Calculated properties

Calculations on hexagonal close-packed Ru (+2.25% biaxial strain in the (10-10) plane, other dimensions held) with PBE yield a lowest optical phonon at the zone centre (negative if imaginary) of 180.6 cm⁻¹.

Calculations on ZrSiC$_{2}$ in R3m (-0.8% uniaxial strain along [0001]) with PBEsol yield a lowest optical phonon at the zone centre (negative if imaginary) of 128.9 cm⁻¹.

With PBE, we obtain for NbVSi$_{2}$ in Pmmm a lowest optical phonon at the zone centre (negative if imaginary) of -129.1 cm⁻¹.

Calculations on ordered Ba$_{0.5}$Sr$_{0.5}$O in R$\bar{3}$m (+2.25% shear strain between [0001] and [11-20]) with PET-MAD-S 1.6 (machine-learned potential) yield a lowest optical phonon at the zone centre (negative if imaginary) of 74.38 cm⁻¹.

With LDA, we obtain for ordered GaTe$_{0.5}$Se$_{0.5}$ in P$\bar{6}$m2 (-2.4% biaxial strain in the (0001) plane) a lowest optical phonon at the zone centre (negative if imaginary) of 10.01 cm⁻¹.

With LDA, we obtain for NaCl-type HfC (+2.25% shear strain between [001] and [110]) a lowest optical phonon at the zone centre (negative if imaginary) of 449.7 cm⁻¹.

With PET-MAD-S 1.6+D3(BJ) (machine-learned potential), we obtain for NaHS in P2$_{1}$/m a lowest optical phonon at the zone centre (negative if imaginary) of 81.22 cm⁻¹.

Calculations on delta-TiH2 in Fm-3m with MACE-MPA-0 (machine-learned potential) yield a lowest optical phonon at the zone centre (negative if imaginary) of 1049 cm⁻¹.

Calculations on Ca$_{4}$BiAs in I4mm (at 0.5 GPa) with PET-OMAD-S (machine-learned potential) yield a lowest optical phonon at the zone centre (negative if imaginary) of 69.57 cm⁻¹.

With PBEsol, we obtain for ScP in P6$_{3}$/mmc (on the lattice of TiP) a lowest optical phonon at the zone centre (negative if imaginary) of 152.9 cm⁻¹.

In experiments on unstrained LaAlO3 (R-3c), the refractive index is 2 (single crystal, at 611 nm). In experiments on unstrained LaAlO3 (perovskite, R-3c), the electronic permittivity is 4.51 (single crystal, FTIR reflectivity with factorized TO-LO fit). With PBE, we obtain for LaAlO$_{3}$ in I4/mcm (+1% biaxial strain in the (001) plane) a lowest optical phonon at the zone centre (negative if imaginary) of -72.99 cm⁻¹, a mean electronic relative permittivity of 4.715, a long-wavelength refractive index (mean over directions) of 2.171 and a birefringence (extraordinary less ordinary index) of 0.029.

With PET-OMat-S (machine-learned potential), we obtain for ordered Al$_{0.75}$Ga$_{0.25}$N in Pm$\bar{3}$m (at 4 GPa) a lowest optical phonon at the zone centre (negative if imaginary) of 213.2 cm⁻¹.